When BaTiO3 (Pm-3m) is measured, the volume is 12.89 Å³/atom (diffraction). According to TPSS, cubic BaTiO3 (space group Pm-3m) has a volume per atom of 13.0 A^3/atom.

At the PBEsol level, MnCdSe2 (space group No. 156) (remark: not the ground state) shows a volume per atom of 26.4 A^3/atom.

At the PET-MAD-S 1.6 (machine-learned potential) level, Nb3Hf2CN4 (space group No. 8) shows a volume per atom of 11.4 A^3/atom.

At the PET-OMat-S (machine-learned potential) level, VRb2PAs (space group No. 71) (under 4.5 GPa pressure) shows a volume per atom of 25.3 A^3/atom.

According to PBE+U, Co2Cr2Nb2O9 (space group Cc) has a volume per atom of 11.7 A^3/atom.

At the WC level, NiCu5Al2 (space group R-3m) (-1% biaxial strain in the (11-20) plane) shows a volume per atom of 11.7 A^3/atom.

According to MACE-MPA-0 (machine-learned potential), Hf2NbTiO8 (space group P-4m2) has a volume per atom of 10.9 A^3/atom.

According to PBEsol, ordered PdSe0.75S1.25 (space group No. 146) ((0001) biaxial strain, ε = -0.8%) has a volume per atom of 17.7 A^3/atom.

At the PBEsol level, ordered Cs0.5K0.5CaSb (space group No. 47) shows a volume per atom of 44.2 A^3/atom.

At the MACE-MPA-0+D3(BJ) (machine-learned potential) level, In3AlSb4 (space group P3m1) shows a volume per atom of 33.2 A^3/atom.

At the PBE level, ordered Hf0.25Zr0.75S2 (space group No. 1) shows a volume per atom of 20.7 A^3/atom.

At the PBE level, Ni3Ho2Ge2 (space group No. 51) shows a volume per atom of 17.1 A^3/atom.

According to PBEsol, Cu4SiCS6 (space group No. 5) has a volume per atom of 17.4 A^3/atom.

Measurements on NiAl (Pm-3m) find a volume of 11.96 Å³/atom (diffraction). At the rSCAN level, B2 NiAl (space group Pm-3m) shows a volume per atom of 11.7 A^3/atom.

According to PET-OMat-S (machine-learned potential), MnHfSr2O6 (space group No. 123) ((001) biaxial strain, ε = +1.2%) (remark: not the ground state) has a volume per atom of 13.3 A^3/atom.

At the r²SCAN level, In3AlN4 (space group Pm) (+1.5% biaxial strain in the (001) plane) shows a volume per atom of 14.4 A^3/atom.

According to AM05, MgBi2SnO6 (space group R3) has a volume per atom of 13.6 A^3/atom.

At the PBE+D3(BJ) level, Sn2CdO3 (space group Cmm2) shows a volume per atom of 16.8 A^3/atom.

Experimentally, KNbO3 (P4mm) has a volume of 12.98 Å³/atom (diffraction). According to PBEsol, potassium metaniobate (space group No. 221) has a volume per atom of 12.7 A^3/atom.

At the MACE-MPA-0+D3(BJ) (machine-learned potential) level, In4GaAl2P7 (space group R3m) (-3% uniaxial strain along [0001]) shows a volume per atom of 23.1 A^3/atom.

Experimentally, unstrained SiO2 (Fd-3m) has a volume of 15.04 Å³/atom (diffraction). According to PBEsol, SiO2 (space group Fd-3m) (+2.4% uniaxial strain along [111]) has a volume per atom of 17.3 A^3/atom.

According to PBE+D3, In2GaAlN4 (space group I-4) (-1.5% biaxial strain in the (001) plane) has a volume per atom of 13.2 A^3/atom.

At the PBE+D3(BJ) level, ordered SnS1.5Se0.5 (space group No. 8) shows a volume per atom of 23.3 A^3/atom.

Measurements on unstrained TaVO5 (Pnma) find a volume of 16.19 Å³/atom (diffraction). At the PBEsol level, TaVO5 (space group P21/m) (+1% uniaxial strain along [100]) shows a volume per atom of 12.9 A^3/atom.

At the PBEsol level, PbLi4SiP4 (space group No. 38) shows a volume per atom of 18.4 A^3/atom.

According to PBEsol, WTiO5 (space group No. 107) (under 16 GPa pressure) has a volume per atom of 15.0 A^3/atom.

Measurements on BiCuSCl2 (Cmcm) find a volume of 21.81 Å³/atom (diffraction). At the r²SCAN+D3(BJ) level, BiCuSCl2 (space group No. 63) shows a volume per atom of 21.3 A^3/atom.

Experiment gives unstrained Y2AlSi2 (Immm) a volume of 20.17 Å³/atom (diffraction). According to PBEsol, Y2AlSi2 (space group Immm) (+3% uniaxial strain along [010]) has a volume per atom of 20.1 A^3/atom.

According to PBE, ordered HgS0.5Se0.5 (space group No. 156) has a volume per atom of 28.9 A^3/atom.

When unstrained Hg6Si2O7 (C2/m) is measured, the volume is 16.74 Å³/atom (diffraction). According to PBEsol, edgarbaileyite (Hg6Si2O7) (+1% uniaxial strain parallel to [010]) has a volume per atom of 16.9 A^3/atom.

In experiments on K2PbO3 (P63/mcm), the volume is 15.87 Å³/atom (diffraction). According to r²SCAN, K2PbO3 (space group Cmcm) has a volume per atom of 18.8 A^3/atom.

Experiment gives SnO2 (P42/mnm) a volume of 11.92 Å³/atom (diffraction). According to WC, fluorite-type tin(IV) oxide (space group No. 225) has a volume per atom of 10.9 A^3/atom.